Computed values

When neodymium ferrite perovskite is calculated with r2SCAN meta-GGA (remark: 4f moments left out), the maximum local magnetic moment is 3.80 μB, the magnetization is 0.00 T and the magnetic energy difference ΔE = E_other − EFM (lowest-energy other order) is -298 meV per magnetic atom. As measured, it has an ordered moment of 4.57 μB (orthorhombic perovskite, powder, for Fe, neutron diffraction) and a saturation magnetisation of 0.006195 T (weak ferromagnetism of canted antiferromagnet). When CoPd2Zr (space group #6) is calculated with r2SCAN meta-GGA (remark: the magnetic order is undecided), the maximum local magnetic moment is 1.94 μB, the magnetization is 0.25 T, the abs((N_↑ − N_↓)/(N_↑ + N_↓)) at EF is 27 % and the magnetic energy difference ΔE = E_other − EFM (lowest-energy other order) is 0.0 meV per magnetic atom. When Br7MoTc (space group #2) is calculated with r2SCAN+rVV10, the maximum local magnetic moment is 1.63 μB, the magnetization is 0.00 T and the magnetic energy difference ΔE = E_other − EFM (lowest-energy other order) is -102 meV per magnetic atom. When CaMg3Nb5 (space group #156) is calculated with r2SCAN meta-GGA, the maximum local magnetic moment is 0.73 μB, the magnetization is 0.11 T, the abs((N_↑ − N_↓)/(N_↑ + N_↓)) at EF is 12 % and the magnetic energy difference ΔE = E_other − EFM (lowest-energy other order) is 10 meV per magnetic atom. When cobalt(IV) oxide (CoO2) (space group #205) is calculated with r2SCAN+U (remark: the magnetic order is undecided), the maximum local magnetic moment is 2.58 μB and the magnetization is 0.00 T. When FePt2 (space group #139) is calculated with r2SCAN meta-GGA, the maximum local magnetic moment is 3.34 μB, the magnetization is 1.05 T, the abs((N_↑ − N_↓)/(N_↑ + N_↓)) at EF is 41 % and the magnetic energy difference ΔE = E_other − EFM (lowest-energy other order) is 14 meV per magnetic atom. We ran r2SCAN+U on sodium manganese(III) oxide (NaMnO2) (space group #141) and found that its maximum local magnetic moment is 3.35 μB, its magnetization is 0.00 T and its magnetic energy difference ΔE = E_other − EFM (lowest-energy other order) is -45.5 meV per magnetic atom. Experimentally, NaMnO2 (C2/m) has an ordered moment of 2.92 μB (for Mn, neutron powder diffraction). We ran r2SCAN meta-GGA on LiTa5Tm (space group #99) (remark: 4f moments left out; the magnetic order is undecided) and found that its maximum local magnetic moment is 0.17 μB, its magnetization is 0.03 T, its abs((N_↑ − N_↓)/(N_↑ + N_↓)) at EF is 6 % and its magnetic energy difference ΔE = E_other − EFM (lowest-energy other order) is 1 meV per magnetic atom. When MoNiO3 (space group #63) is calculated with r2SCAN+U, the maximum local magnetic moment is 1.67 μB, the magnetization is 0.00 T and the magnetic energy difference ΔE = E_other − EFM (lowest-energy other order) is -103 meV per magnetic atom. We ran r2SCAN meta-GGA on Ge5Mn3Ni24 (space group #166) (remark: the magnetic order is undecided) and found that its maximum local magnetic moment is 3.56 μB, its magnetization is 0.63 T, its abs((N_↑ − N_↓)/(N_↑ + N_↓)) at EF is 35 % and its magnetic energy difference ΔE = E_other − EFM (lowest-energy other order) is 1 meV per magnetic atom. We ran r2SCAN meta-GGA on SrCoSb2S5 (space group P21/m) and found that its maximum local magnetic moment is 2.30 μB, its magnetization is 0.00 T and its magnetic energy difference ΔE = E_other − EFM (lowest-energy other order) is -52 meV per magnetic atom. When MnZrSe3 (space group P-31m) is calculated with r2SCAN+rVV10, the maximum local magnetic moment is 4.30 μB, the magnetization is 0.00 T and the magnetic energy difference ΔE = E_other − EFM (lowest-energy other order) is -89 meV per magnetic atom. We ran r2SCAN+rVV10 on niobium(IV) fluoride (NbF4) (space group #12) and found that its maximum local magnetic moment is 0.52 μB, its magnetization is 0.00 T and its magnetic energy difference ΔE = E_other − EFM (lowest-energy other order) is -6 meV per magnetic atom. We ran r2SCAN meta-GGA on Nb2VN3 (space group P63/mmc) and found that its maximum local magnetic moment is 1.43 μB, its magnetization is 0.00 T, its abs((N_↑ − N_↓)/(N_↑ + N_↓)) at EF is 0.00 % and its magnetic energy difference ΔE = E_other − EFM (lowest-energy other order) is -93 meV per magnetic atom. When LiMg8Mn2O15ScV3 (space group #1) is calculated with r2SCAN+U (remark: the magnetic order is undecided), the maximum local magnetic moment is 4.20 μB, the magnetization is 0.12 T and the magnetic energy difference ΔE = E_other − EFM (lowest-energy other order) is -165 meV per magnetic atom. When CrNbWO6 (space group P42nm) is calculated with r2SCAN+U, the maximum local magnetic moment is 2.34 μB, the magnetization is 0.00 T and the magnetic energy difference ΔE = E_other − EFM (lowest-energy other order) is -2.1 meV per magnetic atom. When lithium iron sulfate fluoride (LiFe(SO4)F) (space group #2) is calculated with r2SCANh (remark: the magnetic order is undecided), the maximum local magnetic moment is 3.40 μB, the magnetization is 0.00 T and the magnetic energy difference ΔE = E_other − EFM (lowest-energy other order) is -7 meV per magnetic atom. We ran r2SCAN+U on CoWO3(BO3) (space group P21/m) and found that its maximum local magnetic moment is 3.03 μB, its magnetization is 0.00 T and its magnetic energy difference ΔE = E_other − EFM (lowest-energy other order) is -15.1 meV per magnetic atom. When O4TcTi (space group #109) is calculated with r2SCAN+U, the maximum local magnetic moment is 1.59 μB, the magnetization is 0.00 T and the magnetic energy difference ΔE = E_other − EFM (lowest-energy other order) is -99 meV per magnetic atom. When FeHMnO3 (space group #15) is calculated with r2SCAN+U+rVV10, the maximum local magnetic moment is 4.23 μB, the magnetization is 0.49 T and the magnetic energy difference ΔE = E_other − EFM (lowest-energy other order) is -143 meV per magnetic atom. When CoO6Sn2 (space group #18) is calculated with r2SCAN+U+rVV10, the maximum local magnetic moment is 0.99 μB, the magnetization is 0.00 T and the magnetic energy difference ΔE = E_other − EFM (lowest-energy other order) is -24 meV per magnetic atom. We ran r2SCAN meta-GGA on Ni2Pd3 (space group #213) and found that its maximum local magnetic moment is 1.00 μB, its magnetization is 0.46 T and its abs((N_↑ − N_↓)/(N_↑ + N_↓)) at EF is 82 %. We ran r2SCAN meta-GGA on Al2CaS6Ta (space group #10) and found that its maximum local magnetic moment is 0.38 μB, its magnetization is 0.00 T and its magnetic energy difference ΔE = E_other − EFM (lowest-energy other order) is -13 meV per magnetic atom. We ran r2SCAN meta-GGA on Ag6BaV (space group #129) and found that its maximum local magnetic moment is 2.62 μB, its magnetization is 0.00 T, its abs((N_↑ − N_↓)/(N_↑ + N_↓)) at EF is 0.00 % and its magnetic energy difference ΔE = E_other − EFM (lowest-energy other order) is -75 meV per magnetic atom. We ran r2SCAN+rVV10 on Ni3P3V (space group #11) and found that its maximum local magnetic moment is 0.76 μB, its magnetization is 0.00 T, its abs((N_↑ − N_↓)/(N_↑ + N_↓)) at EF is 0.00 % and its magnetic energy difference ΔE = E_other − EFM (lowest-energy other order) is -7 meV per magnetic atom. When Ba3IrO5 (space group #58) is calculated with r2SCAN+rVV10, the maximum local magnetic moment is 0.44 μB, the magnetization is 0.08 T, the abs((N_↑ − N_↓)/(N_↑ + N_↓)) at EF is 63 % and the magnetic energy difference ΔE = E_other − EFM (lowest-energy other order) is 4 meV per magnetic atom. We ran r2SCAN meta-GGA on Y8Si (space group P-1) (remark: the magnetic order is undecided) and found that its maximum local magnetic moment is 0.41 μB, its magnetization is 0.13 T, its abs((N_↑ − N_↓)/(N_↑ + N_↓)) at EF is 6 % and its magnetic energy difference ΔE = E_other − EFM (lowest-energy other order) is 2 meV per magnetic atom. When NiO8Zn7 (space group #8) is calculated with r2SCAN+U, the maximum local magnetic moment is 1.65 μB, the magnetization is 0.00 T and the magnetic energy difference ΔE = E_other − EFM (lowest-energy other order) is -21.7 meV per magnetic atom. We ran r2SCAN+rVV10 on WMn2Fe2Ge (space group Amm2) and found that its maximum local magnetic moment is 3.66 μB, its magnetization is 0.00 T, its abs((N_↑ − N_↓)/(N_↑ + N_↓)) at EF is 0.00 % and its magnetic energy difference ΔE = E_other − EFM (lowest-energy other order) is -9 meV per magnetic atom. When Co2Cu4K2S5 (space group #139) is calculated with r2SCAN meta-GGA (remark: the magnetic order is undecided), the maximum local magnetic moment is 2.22 μB, the magnetization is 0.00 T, the abs((N_↑ − N_↓)/(N_↑ + N_↓)) at EF is 0.00 % and the magnetic energy difference ΔE = E_other − EFM (lowest-energy other order) is -1 meV per magnetic atom. When Al2CuFe (space group #123) is calculated with r2SCAN meta-GGA, the maximum local magnetic moment is 1.30 μB, the magnetization is 0.00 T, the abs((N_↑ − N_↓)/(N_↑ + N_↓)) at EF is 0.00 % and the magnetic energy difference ΔE = E_other − EFM (lowest-energy other order) is -88 meV per magnetic atom. When TcO2 (space group P42/mnm) is calculated with r2SCAN meta-GGA, the maximum local magnetic moment is 1.58 μB, the magnetization is 0.00 T and the magnetic energy difference ΔE = E_other − EFM (lowest-energy other order) is -222 meV per magnetic atom.